Computed values

Q: What does HSE06+D3 give for As2 Se1 Te2 [R-3m]?
A: The calculated Eg^dir is 0.858 eV.

Task: estimate the LDA result for Cu1 Nb1 O3 [C2/m].
Answer: calculated Eg^dir 1.292 eV
Measurements on Cu1 Nb1 O3 (C2/m) find a smallest direct gap of 2.09 eV (powder, diffuse reflectance).

Q: What does HSE06 give for Ca3S2Te [P-3m1] (-2.25% biaxial strain in the (0001) plane)?
A: The calculated Eg^dir is 2.768 eV.

Task: estimate the mTASK result for ordered Si0.5Ge0.5 [P-6m2] (at 3 GPa).
Answer: calculated Eg^dir 1.610 eV

Q: What does OFR2 give for As2 B3 Sb1 [I-4m2] (+2% biaxial strain in the (001) plane)?
A: The calculated Eg^dir is 0.672 eV.

Q: What does r2SCANh give for ordered Mg0.75Zn0.25O [Pmmm] (+2.4% biaxial strain in the (001) plane, other dimensions held)?
A: The calculated Eg^dir is 4.891 eV.

Task: estimate the r2SCAN result for Hg1 I4 Li2 [P-42m].
Answer: calculated Eg^dir 2.047 eV

Task: estimate the DD-r2SCANH result for GaAl3P3N [Pmm2].
Answer: calculated Eg^dir 1.909 eV

Q: What does AM05 give for Al1 As2 Ga3 P2 [Pmm2] (at 0.5 GPa)?
A: The calculated Eg^dir is 1.307 eV.

Q: What does HSE06 give for Cu6 S4 Se4 Sn1 Te1 [Imm2] (remark: doubtful)?
A: The calculated Eg^dir is 0.624 eV.

Q: What does HSE06 give for Ba3 Ga2 O6 [I4/mmm]?
A: The calculated Eg^dir is 2.941 eV and the reciprocal of the direction-averaged inverse hole effective mass is 1.163 m_e.

Task: estimate the PBEsol result for Hg2 Pb3 S6 Zn1 [P3m1].
Answer: calculated Eg^dir 0.526 eV